Computed values

MgHf3O (space group #221) by r2SCAN+rVV10 → volume per atom 17.5 Å³/atom
Ba5Ta8Te9 (space group #65) by DFT (r2SCAN) → volume per atom 31.3 Å³/atom
Rb2SnO2 (space group P212121) by DFT (r2SCAN) → volume per atom 24.5 Å³/atom [experiment: volume 24.10 Å³/atom (diffraction)]
TbNiIn (space group #189) by DFT (r2SCAN) → volume per atom 20.0 Å³/atom
Sc5Ta3N10 (space group C2/m) by DFT (r2SCAN) → volume per atom 12.1 Å³/atom
KBe4P3 (space group #166) by DFT (r2SCAN) → volume per atom 15.7 Å³/atom
Ni9As8 (space group Fm-3m) by r2SCAN+rVV10 → volume per atom 15.7 Å³/atom
TiVO4(OH) (space group #14) by r2SCAN+U+rVV10 → volume per atom 10.8 Å³/atom
Sn5As6 (space group C2/m) by DFT (r2SCAN) → volume per atom 26.4 Å³/atom
KY2InSe4 (space group #10) by r2SCAN+rVV10 → volume per atom 28.3 Å³/atom
AlGeSe (space group R-3m) by HSE06+D3 → volume per atom 23.2 Å³/atom
KSc5Ir4Ag2 (space group #123) by DFT (r2SCAN) → volume per atom 18.8 Å³/atom
Bi2Mg15Cd8Se23 (space group #1) by HSEsol → volume per atom 27.3 Å³/atom
Ti3Ga2N2 (space group #164), NM calculation by DFT (r2SCAN) → volume per atom 12.8 Å³/atom
RbSc2Ti3N6 (space group P-3m1) by DFT (r2SCAN) → volume per atom 11.5 Å³/atom
Th2Co2In (space group #127) by DFT (r2SCAN) → volume per atom 20.8 Å³/atom